## ordered W0.75Mo0.25S2 (Pmm2, No. 25), V_S[0] (site 1 of 4), relative to the pure elements, supercell of 24 atoms
PET-OMat-S (machine-learned potential) results
remark: doubtful: it includes the strain energy of another functional's geometry
formation energy: 2.88 eV

## GaN, (110) film, about 11 Å thick
MS2 results
electron affinity: 4.17 eV

## AlWMo (I4mm)
GGA-PBEsol results
volume: 15.3 Å³ per atom

## karrooite (MgTi2O5) (Cmcm, No. 63), (001) surface plane, 5.0 Å slab
GGA-PBEsol results
electron affinity: 3.23 eV

## SnPbSTe(010) (Cm, No. 8), 8.8 Å slab
r²SCAN results
calculated band gap: 1.18 eV

## ScGa2AlO6 (R3, No. 146), Al_Sc[0], relative to the pure elements, supercell of 40 atoms
GGA-PBEsol results
formation energy: 1.42 eV

## rock-salt HfC (Fm-3m), (001) surface, 7.0 Å film
WC+SOC results
work function: 3.90 eV
measured: HfC (Fm-3m): work function = 4.63 eV

## B4N2AsP (R3m)
SevenNet-0 (machine-learned potential) results
remark: doubtful: it relaxed to a cell whose proportions differ from the given one's by over 8%
formation energy: -0.19 eV per atom

## tetragonal BaZn2As2(101), 7.8 Å slab
AM05 results
electron affinity: 3.57 eV

## Na2BrF (P4/mmm), (110) surface, 14.0 Å film
PET-MAD-S 1.6 (machine-learned potential) results
surface energy: -0.07 J/m²

## AlBN2 (R3m, No. 160), V_N[0] (next to 1 B), simulation box of 28 atoms
GGA-PBEsol results
net spin moment of the cell: 1 μB
largest spin moment on one atom: 0.084 μB

## Pb3S2Se(11-20) (P-3m1, No. 164), 4.3 Å slab
GGA-PBE results
mean distance to the nearest neighbour: 2.746 Å
distance between the film's outermost nuclei: 2.075 Å
shortest distance between two atoms: 2.723 Å